Computed values

VScSi4 [No. 22], (110) surface, film thickness 4.1 Å by GGA-PBEsol => surface energy 1.44 J/m2
MoW3S2Se6 [No. 8] by HSE06@PBE => calculated widest gap near the Fermi level 1.353 eV, calculated gap between filled and empty levels 1.353 eV
GeBi2Te4 [No. 160] by LDA => bulk modulus 42 GPa
FeKSe2 [No. 15], Ni at the Fe position, 1 out of 8 by HSEsol => calculated widest gap near the Fermi level 1.277 eV, calculated gap between filled and empty levels 1.277 eV, net spin moment of the cell 2 μB, largest spin moment on one atom 3.610 μB
WMo3Si8 [C2/m] by r²SCAN => lattice constant a 8.448 Å, lattice constant b 3.206 Å, lattice constant c 12.40 Å
PbSrF4 [No. 166] by GGA-PBEsol => hole mass (harmonic mean over directions) 4.707 m_e, shear modulus (Hill average) 28.67 GPa, Young's modulus (Hill average) 76.34 GPa, elastic constant C11 112.3 GPa, elastic constant C12 55.65 GPa
tetragonal SiS2 [I-42d], (110) surface, 9.5 Å film by PBE+D3(BJ) => electron affinity 4.27 eV
AgCoO2 [R-3m], (11-20) surface, 7.1 Å film by PET-MAD-S 1.6 (machine-learned potential) => surface energy 1.72 J/m2
ZnSiN2 [No. 160], (11-20) surface, film thickness 6.1 Å by vdW-DF-cx => electron affinity 4.13 eV
Al3InO6 [No. 146] by PBE+D3(BJ) (remark: doubtful: it includes the strain energy of another functional's geometry) => energy of formation -2.65 eV/atom
Sn2AsBr [No. 31], atomically thin sheet, 1-layer-thick film by LDA => ionization energy 5.16 eV
AgAuPdSn [Pmn21], (100) surface, 4.7 Å film by GGA-PBEsol => calculated band gap 0.00 eV
MoReS4 [Cm], sheet, 1 layer by PBE+D3(BJ) => work function 4.46 eV
ilmenite NbLiO3 by PBEsol+D3(BJ)-ATM => bulk modulus 96 GPa; vs experimental value: NbLiO3 (R3c): bulk modulus = 112 GPa
Pt3Ta [No. 59], Zn at the Pt position (site 2 of 2), 4.17% Zn-doped by r²SCAN => density of states within about 0.4 eV of the Fermi level 0.450 states/eV per atom
Mo3WS8 [No. 6] by SCAN (remark: doubtful: it includes the strain energy of another functional's geometry) => energy of formation -0.75 eV/atom
SnGeS2 [No. 8], (010) surface, film thickness 3.9 Å by SevenNet-l3i5 (machine-learned potential) => surface energy 0.14 J/m2
AlSb [F-43m], (110) surface, 4.4 Å film by SCAN => electron affinity 3.78 eV; vs experimental value: electron affinity = 3.65 eV (single crystal, (110) face, photoelectric threshold minus gap)
NbS2 [No. 194] by PBE+D3(BJ) => lattice constant a 3.299 Å, lattice constant c 11.52 Å, density 4.803 g/cm³, mean distance to the nearest neighbour 2.464 Å, mean spacing of the layers 5.760 Å; vs experimental value: a = 3.31, c = 11.89 Å (2H, diffraction), density = 4.41 g/cm³ (hexagonal)
MoSiC2 [R3m], neutral C-on-Mo antisite, 28-atom cell, from the pure elements by MACE-MPA-0 (machine-learned potential) => defect formation energy 2.85 eV
SbAsP2 [No. 1], atomically thin sheet, 2L by r2SCAN+D3(BJ) (remark: doubtful) => electron affinity 3.55 eV
NbTa2Ge6 [No. 21], Ti at the Ta position, 1 out of 8 by r²SCAN => substitution energy -0.69 eV
rocksalt LaSb [No. 225], neutral missing La atom, 32-atom simulation cell by r²SCAN => density of states within about 0.4 eV of the Fermi level 0.340 states/eV per atom
rock-salt MgS [Fm-3m], (110) surface, 11.0 Å film by GGA-PBEsol => calculated smallest direct gap 1.758 eV